triclinic In4Sb4SeSTe10 (P1)
functional: PBE+D3(BJ)
E_f: -0.20 eV per atom

Ag (Fm-3m), (001) surface, 16.2 Å film
functional: PBE+D3
remark: doubtful: it includes the strain energy of another functional's geometry
surface energy per unit area: 1.43 J/m2
expt.: Ag (Fm-3m): mean surface energy 1.14 J/m² (crystal-vapour)

trigonal In2SeS (P-3m1)
functional: PBE+D3(BJ)
cell parameter a: 3.964 angstrom
c-axis length: 16.42 angstrom
D_calc: 5.065 g/cm^3
mean NN distance: 2.600 angstrom
mean interlayer distance: 8.210 angstrom

rhombohedral AgScS2 (R3m), phosphorus-for-sulfur substitution (PS) (6-fold site), sublattice concentration 1/14
functional: DFT (PBE)
cell parameter a: 3.772 angstrom
c-axis length: 20.62 angstrom
average distance from the dopant site to its 6 nearest neighbors: 2.552 angstrom
volume change per atom: 0.253 %

monoclinic Cd2Hg3ZnSe3Te3 (Cm)
functional: SevenNet-l3i5 (machine-learned potential)
E_f: -0.35 eV per atom

CuAl2-type Ta2Ni
functional: PET-MAD-S 1.6 (machine-learned potential)
volume per atom: 15.3 A^3/atom
expt.: volume 15.55 Å³/atom (diffraction)

tetragonal SnGe7 (I-42m), neutral germanium vacancy (VGe) (site 3 of 3), 32-atom host supercell
functional: DFT (PBE)
mean outward displacement of first-shell atoms from the defect site: -0.434 angstrom
maximum atomic displacement in the host lattice: 0.437 angstrom

hexagonal ZrNbN2 (P-6m2), neutral zirconium-on-niobium antisite (ZrNb), 36-atom host supercell
functional: DFT (r2SCAN)
DOS near E_F (about ±0.4 eV): 0.374 states/eV per atom

monoclinic AgF2 (P21/c), atomically thin sheet, thickness 1 layer
functional: PBE+D3(BJ)
DOS near E_F (about ±0.2 eV): 0.807 states/eV per atom

orthorhombic SrPbHfTiO6 (Pmmm)
functional: r²SCAN+rVV10
remark: doubtful: it includes the strain energy of another functional's geometry
E_f: -3.20 eV per atom

3R-WS2 (R3m), sheet, 4 layers
functional: PBE+D3(BJ)
cleavage energy E_cl: 0.59 J/m2

monoclinic TiAu4 (C2/m)
functional: DFT (r2SCAN)
remark: doubtful
DOS near E_F (about ±0.4 eV): 0.450 states/eV per atom

rhombohedral YInN2 (R-3m), neutral oxygen interstitial defect (O_i), 28-atom cell, μ_i = μ_i(pure element)
functional: DFT (PBE)
remark: doubtful: it includes the strain energy of another functional's geometry
E_form: 0.58 eV

YIn3N4 (Pm-3m), neutral N vacancy (next to 4 In and 2 Y), 32-atom cell, from the pure elements
functional: MACE-MPA-0 (machine-learned potential)
E_form: 0.85 eV

tetragonal Ti2Cd (I4/mmm), neutral cadmium vacancy (VCd), 27-atom supercell, Ti-rich conditions
functional: PET-OMAD-S (machine-learned potential)
E_form: 1.28 eV

orthorhombic Pb3CdSn2Te3Se3 (Amm2)
functional: DFT-LDA
remark: doubtful: it includes the strain energy of another functional's geometry
alloy formation enthalpy from the Cmmm parent compounds Pb3CdSn2Te6 and Pb3CdSn2Se6: 23.78 meV atom⁻¹